Task: estimate the MACE-MPA-0 (machine-learned potential) result for Mg3SbBi (P3m1) (+1.6% biaxial strain in the (0001) plane).
Answer: energy relative to the unstrained cell 3.040 meV/atom and mean in-plane stress, positive in tension 1.064 GPa

Q: What does PET-OMAD-S (machine-learned potential) give for monoclinic Ti6ZrN7 (C2/m)?
A: The volume is 9.7 Å³/atom.

Task: estimate the DFT-PBE result for orthorhombic CoMoSiGe (Pmm2) (lattice parameters set to MoRuSiGe values).
Answer: mean distance to the nearest neighbour 2.560 Å and mean distance from the Co site to its 14 nearest neighbours 2.792 Å

Task: estimate the PET-MAD-S 1.6+D3(BJ) (machine-learned potential) result for trigonal HfSeS (P-3m1).
Answer: lowest optical phonon at the zone centre (negative if imaginary) 15.51 cm⁻¹

Task: estimate the r²SCAN+rVV10 result for NbSTe (R3m).
Answer: volume 23.4 Å³/atom

Q: What does PET-OMat-S (machine-learned potential) give for hexagonal BP (P-6m2)?
A: The energy relative to the wurtzite structure is 1305 meV/atom.

Q: What does LAK give for orthorhombic SnMgO2 (Imma) (-3.6% strain along [010], no Poisson relaxation)?
A: The calculated band gap is 1.54 eV.

Task: estimate the DFT-PBE result for hexagonal MoHfN2 (P-6) ([0001] axis strained uniaxially by +1%).
Answer: volume 11.8 Å³/atom

Task: estimate the PET-OMat-S (machine-learned potential) result for tetragonal NiZrSi2 (P4/mmm).
Answer: volume 14.6 Å³/atom

Task: estimate the DFT-PBEsol result for FePtNi (P3m1).
Answer: net moment 1.26 μB/atom

Q: What does DFT-PBEsol give for tetragonal VNb2TaO10 (P-4) (-3.6% (001) biaxial strain, out-of-plane dimension fixed) (remark: doubtful)?
A: The mean electron mass is 1.29 m_e.

Q: What does DFT (r2SCAN) give for orthorhombic Al2InN3 (Cmc21) (+2% (001) biaxial strain)?
A: The lattice constant a is 9.955 Å, the lattice constant b is 5.723 Å, the lattice constant c is 5.133 Å, the density is 4.788 g/cm³, the mean distance to the nearest neighbour is 1.953 Å and the shortest distance from N to its first shell of neighbours is 1.903 Å.

Experiment gives AlRh (Pm-3m) a melting point of 2333 K (phase-diagram study by thermal analysis).
Q: What does DFT (r2SCAN) give for B2 AlRh (Pm-3m)?
A: The elastic constant C44 is 122.4 GPa, the melting point is 2649 K, the Poisson's ratio (Hill average) is 0.288, the longitudinal speed of sound in a polycrystal is 6.620 km/s, the transverse speed of sound in a polycrystal is 3.609 km/s and the elastic Debye temperature is 507.1 K.

Q: What does DFT-PBEsol give for hexagonal Mo2HfN3 (P63/mmc)?
A: The density is 11.04 g/cm³, the mean distance to the nearest neighbour is 2.185 Å, the lattice constant a is 2.889 Å and the lattice constant c is 17.17 Å.

Q: What does DFT (r2SCAN) give for monoclinic Ge3SeTe2 (C2/m) (remark: doubtful: the gap is so narrow that the bands may be inverted)?
A: The mean electron mass is 0.03 m_e.

Q: What does MACE-MPA-0 (machine-learned potential) give for rhombohedral NbRuN2 (R-3m)?
A: The volume is 10.4 Å³/atom.

Q: What does DFT-PBE give for K5Mn2Tl11 (Amm2)?
A: The volume is 35.2 Å³/atom.

Task: estimate the DFT-PBEsol result for rhombohedral Sn3ZrS8 (R-3m).
Answer: elastic constant C13 20.68 GPa, elastic constant C33 79.66 GPa, elastic constant C44 22.29 GPa, Poisson's ratio (Hill average) 0.247, longitudinal speed of sound in a polycrystal 4.155 km/s and transverse speed of sound in a polycrystal 2.407 km/s

Task: estimate the DFT (r2SCAN) result for monoclinic InB5P6 (Cm).
Answer: density of states within about 0.4 eV of the Fermi level 0.064 states/eV per atom

Q: What does DFT-PBEsol give for hexagonal MoSeTe (P-6m2) (+1.5% (0001) biaxial strain) (remark: doubtful: the gap is so narrow that the bands may be inverted)?
A: The mean electron mass is 0.70 m_e.

Q: What does PET-OMat-S (machine-learned potential) give for a sheet of Mo4Se7S?
A: The energy of formation is -0.71 eV/atom.

Task: estimate the DFT-PBEsol result for orthorhombic MoW2O9 (Cmmm) (+3% (100) biaxial strain, out-of-plane dimension fixed).
Answer: energy relative to the unstrained cell 38.42 meV/atom and mean in-plane stress, positive in tension 13.22 GPa

Task: estimate the DFT-PBEsol result for WMo3N2 (Imm2) (+1.5% biaxial strain in the (001) plane).
Answer: longest distance from W to its first shell of neighbours 2.130 Å and strain normal to the (001) plane -2.412 %

Experiment gives unstrained SrTiO3 (cubic perovskite, Pm-3m) a highest zone-centre phonon of 546.1 cm⁻¹ (single crystal, 300 K, FTIR reflectivity).
Q: What does DFT-PBE give for cubic SrTiO3 (Pm-3m) (+1.5% uniaxial strain along [001], other dimensions held) (remark: without LO-TO splitting)?
A: The top optical phonon is 501 cm-1.

Task: estimate the DFT (r2SCAN) result for orthorhombic Ga3AsSb2 (Imm2).
Answer: volume 26.7 Å³/atom

Q: What does DFT-PBEsol give for rhombohedral ordered PbS0.5Se0.5 (R-3m)?
A: The energy of formation is -0.54 eV/atom.

Q: What does DFT-PBEsol give for trigonal ordered In0.75Al0.25Bi (P3m1) (remark: without LO-TO splitting)?
A: The top optical phonon is 264 cm-1.

Task: estimate the DFT-PBEsol result for Co4N (Pm-3m) (on the lattice of Mn4N).
Answer: density of states within about 0.2 eV of the Fermi level 1.339 states/eV per atom, spin polarisation near the Fermi level -79.99 %, shear modulus (Hill average) 105.9 GPa, Young's modulus (Hill average) 275.9 GPa, elastic constant C11 430.2 GPa and elastic constant C12 135.9 GPa

Q: What does optB88-vdW give for monoclinic PdPt3GeSi3 (Pm)?
A: The energy of formation is -0.53 eV/atom.

Q: What does DFT-PBE give for Ca3AsSb (Pmm2) (+1% biaxial strain in the (001) plane)?
A: The calculated smallest direct gap is 0.817 eV.

Task: estimate the HSEsol result for a sheet of ScTeCl (-2% uniaxial strain along a shortest lattice vector).
Answer: calculated smallest direct gap 3.066 eV

Q: What does DFT-PBEsol give for tetragonal ReWO6 (P4/mmm)?
A: The volume is 13.6 Å³/atom.